First-principles data

Task: estimate the r²SCAN result for CoRu3 (space group P63/mmc).
Answer: bulk modulus K 289 GPa

Task: estimate the r²SCAN result for ScAsTe (space group P4/nmm, No. 129).
Answer: bulk modulus K 70 GPa

Task: estimate the r²SCAN result for Mg2Si5N8 (space group Pmn2_1, No. 31).
Answer: bulk modulus K 191 GPa

Q: What does r2SCAN+U give for V5CuO12 (space group C2, No. 5)?
A: The bulk modulus K is 72 GPa.

Task: estimate the r2SCAN+D4 result for C18H14O2N4 (space group C2/c, No. 15).
Answer: bulk modulus K 13 GPa

Q: What does r²SCAN give for Sr2Ga3 (space group Cmcm)?
A: The bulk modulus K is 39 GPa.

Q: What does r²SCAN give for Be4RuTa (space group F-43m, No. 216)?
A: The bulk modulus K is 206 GPa.

Q: What does r²SCAN give for rock-salt tantalum(IV) carbide (space group Fm-3m, No. 225)?
A: The bulk modulus K is 341 GPa.
As measured, it has a bulk modulus of 344 GPa (room-temperature experiment of Brown et al. 1966).

Q: What does r²SCAN give for SnPb2SrTe4 (space group R-3m, No. 166)?
A: The bulk modulus K is 41 GPa.

Task: estimate the r²SCAN result for antifluorite diberyllium carbide.
Answer: bulk modulus K 207 GPa

Q: What does r²SCAN give for TiSn7O16 (space group Immm)?
A: The bulk modulus K is 210 GPa.

Task: estimate the r²SCAN result for L12 MnZn3 (space group Pm-3m).
Answer: bulk modulus K 96 GPa

Task: estimate the r2SCAN+U result for V2ZrO6 (space group Cm, No. 8).
Answer: bulk modulus K 165 GPa

Q: What does r²SCAN give for FeMnB2 (space group Pmc2_1, No. 26)?
A: The bulk modulus K is 192 GPa.

Task: estimate the r2SCAN+rVV10 result for ZnHg2TeSe2 (space group Cmc2_1, No. 36).
Answer: bulk modulus K 52 GPa

Task: estimate the r²SCAN result for Ta4Li2O11 (space group R-3c, No. 167).
Answer: bulk modulus K 170 GPa